Formula & Space group & Case & Functional & Remark & Result & measured \\
\hline
CsAu2F3 & Immm & on the lattice of CsAg2F3 & hybrid DFT (HSE06) & doubtful & calculated smallest direct gap 1.380 eV & - \\
LN-type ZnTiO$_{3}$ & - & -4.5% uniaxial strain along [0001] & rigid-ion Morse (force field) & - & energy relative to the unstrained cell 19.32 meV/atom; uniaxial stress, positive in tension -13.40 GPa & - \\
Pt$_{2}$Si & Fm-3m & - & HSEsol & - & calculated band gap 0.00 eV & - \\
Sc$_{2}$MoAl$_{5}$ & I4mm & - & DFT-PBEsol & doubtful: the cell is unstable against strain in DFT & elastic constant C11 110.5 GPa; elastic constant C12 131.1 GPa; elastic constant C13 74.88 GPa; elastic constant C33 177.1 GPa; elastic constant C44 38.34 GPa & - \\
Ga$_{2}$S$_{2}$Se & Cc & -3% biaxial strain in the (001) plane, other dimensions held & PET-OMat-S (machine-learned potential) & without LO-TO splitting & highest zone-center phonon 383 cm⁻¹ & - \\
HgNi & Pm-3m & -2.25% biaxial strain in the (001) plane & PET-MAD-S 1.6 (machine-learned potential) & - & lowest optical phonon at the zone centre (negative if imaginary) 170.4 cm⁻¹ & - \\
NbTa$_{2}$Mo & Fm-3m & on the lattice of NbW2Mo & DFT (r2SCAN) & - & calculated band gap 0.00 eV & - \\
Ba$_{8}$Ni$_{3}$Pt & R-3m & - & SevenNet-0 (machine-learned potential) & - & energy of mixing from Ba2Pt and Ba2Ni in the R-3m structure 3.678 meV/atom & - \\
YSc$_{2}$AlN$_{4}$ & R-3m & +1.6% biaxial strain in the (10-10) plane, other dimensions held & hybrid DFT (HSE06) & without LO-TO splitting & highest zone-center phonon 681 cm⁻¹ & - \\
LuGaTe3 & Cmc21 & - & HSE06+D3(BJ) & - & volume 31.2 Å³ per atom & - \\
K3F2Br & Immm & - & DFT (r2SCAN) & without LO-TO splitting & highest zone-center phonon 234 cm⁻¹ & - \\
In3Ga2Al2N7 & I-4m2 & - & PET-OMAD-S (machine-learned potential) & - & lowest optical phonon at the zone centre (negative if imaginary) 68.92 cm⁻¹ & - \\
zinc-blende MgSe & F-43m & +1.2% shear strain between [001] and [110] & WC & - & energy relative to the unstrained cell 0.258 meV/atom; shear stress 0.264 GPa & - \\
KScTe$_{2}$ & P6$_{3}$/mmc & on the lattice of RbScTe2 & DFT-PBEsol & - & calculated band gap 0.71 eV & - \\
Zr$_{3}$Cu$_{2}$AuGa$_{3}$Sn$_{3}$ & P-1 & - & LDA (VWN) & - & density of states within about 0.4 eV of the Fermi level 0.388 states/eV per atom & - \\
CoRuAu$_{2}$ & I-4m2 & - & DFT (r2SCAN) & without LO-TO splitting & highest zone-center phonon 187 cm⁻¹ & - \\
Ga2B4As3Sb3 & P3m1 & - & DFT-PBEsol & without LO-TO splitting & highest zone-center phonon 650 cm⁻¹ & - \\
β-Ga$_{2}$O$_{3}$ & - & -1.5% biaxial strain in the (010) plane & GFN1-xTB (tight binding) & - & energy relative to the unstrained cell 3.924 meV/atom; mean in-plane stress, positive in tension -3.839 GPa & - \\
IrPd & P-6m2 & - & hybrid DFT (HSE06) & - & volume 14.3 Å³ per atom & - \\
ZnO & R3m & +4.5% uniaxial strain along [0001] & PBEsol+D3(BJ) & - & volume 11.8 Å³ per atom & unstrained ZnO (P63mc): volume = 11.90 Å³/atom (293 K, diffraction) \\
V$_{6}$N & P-31m & - & DFT (r2SCAN) & - & density of states within about 0.2 eV of the Fermi level 1.277 states/eV per atom & - \\
Ga$_{2}$Al$_{3}$PSb$_{4}$ & R3m & +1.5% shear strain between [0001] and [11-20] & r2SCAN+D4 & - & energy relative to the unstrained cell 0.606 meV/atom; shear stress 0.480 GPa & - \\
ZrTi2NbGe2 & P4mm & - & DFT-PBEsol & - & density of states within about 0.2 eV of the Fermi level 0.767 states/eV per atom; shear modulus (Hill average) 69.78 GPa; Young's modulus (Hill average) 181.7 GPa; elastic constant C11 204.1 GPa; elastic constant C12 148.6 GPa; elastic constant C13 92.44 GPa & - \\
ordered Sc$_{0.5}$Ga$_{0.5}$N & R-3m & on the lattice of ScInN2 & DFT (LDA) & - & calculated band gap 0.70 eV & - \\
BaTeI & Immm & - & PBEsol+D3(BJ) & without LO-TO splitting & highest zone-center phonon 161 cm⁻¹ & - \\
L12 CrPd3 & Pm-3m & -1.5% uniaxial strain along [001], other dimensions held & DFT (r2SCAN) & - & density of states within about 0.4 eV of the Fermi level 1.090 states/eV per atom; highest zone-centre vibration of the computed cell 250.3 cm⁻¹; largest spin moment on one atom 3.540 μB; energy relative to the unstrained cell 2.220 meV/atom; uniaxial stress, positive in tension -3.351 GPa & - \\
Hf$_{2}$TiN$_{2}$ & R-3m & +1.12% shear strain between [0001] and [1-100] & hybrid DFT (HSE06) & - & energy relative to the unstrained cell 0.713 meV/atom; shear stress 1.557 GPa & - \\
In$_{4}$PBiSb$_{2}$ & R3m & - & PET-OMAD-S (machine-learned potential) & - & volume 32.9 Å³ per atom & - \\
Sc6Sn2SiTe3 & C2/m & at 1.5 GPa & DFT-PBEsol & - & lowest optical phonon at the zone centre (negative if imaginary) 64.68 cm⁻¹ & - \\
V2Pt3Ir3 & P-6m2 & - & hybrid DFT (HSE06) & - & density of states within about 0.2 eV of the Fermi level 0.630 states/eV per atom & - \\
Al3B2Sb5 & R3m & - & vdW-DF2 & doubtful: it includes the strain energy of another functional's geometry & formation energy 0.16 eV per atom & - \\
LaZnGa & P6$_{3}$/mmc & - & DFT (r2SCAN) & - & lowest optical phonon at the zone centre (negative if imaginary) -112.6 cm⁻¹ & - \\